Calculated properties

Crystal & Space group & Theory & Result \\
\hline
Cs₃P₂ & C2/c & r2SCAN+rVV10 & largest atomic moment 0.15 μB; magnetisation 0.06 T; size of the spin polarisation at Fermi level 100 % \\
Y₅ZrNbO₁₂ & P1 & r²SCAN & calculated band gap 4.08 eV \\
W₂Al (0001) & P3̄m1 & r²SCAN & surface energy 2.88 J/m² \\
CaGe(BO₃)₂ & R3̄ & r²SCAN & formation energy -2.60 eV per atom \\
CuV₂O₆ & P1̄ & HSE06 & calculated band gap 3.50 eV \\
LaSbO₄ & P2₁/c & r²SCAN & density 6.52 g/cm³; energy above competing phases -43 meV/atom; cohesive energy 5.53 eV/atom \\
Gd₃CdAlS₇ & P6₃ & HSE06 & calculated band gap 3.31 eV \\
Sm₈Pd₇TlSb₁₆ & I4̄m2 & PBEsol & density 9.06 g/cm³; energy above competing phases 29 meV/atom; states at Fermi level 0.56 per eV per atom \\
NaGdO₂ & R3̄m & an estimate of Ce³⁺'s light (PBEsol ΔSCF and a learned potential's force constants) & estimated Stokes shift of Ce³⁺ 0.14 eV; estimated width of each of Ce³⁺'s two emission bands at 300 K 161 meV \\
KPd₃Hg₂ (213̄1) & P6/mmm & r²SCAN & surface energy 0.85 J/m² \\
ilmenite-type MgTiO₃ & - & r²SCAN & electronic permittivity by r2SCAN 4.39 \\
AgMg₂GaS₄ & Pmn2₁ & r²SCAN & density 3.32 g/cm³; energy above competing phases 11 meV/atom; cohesive energy 3.76 eV/atom \\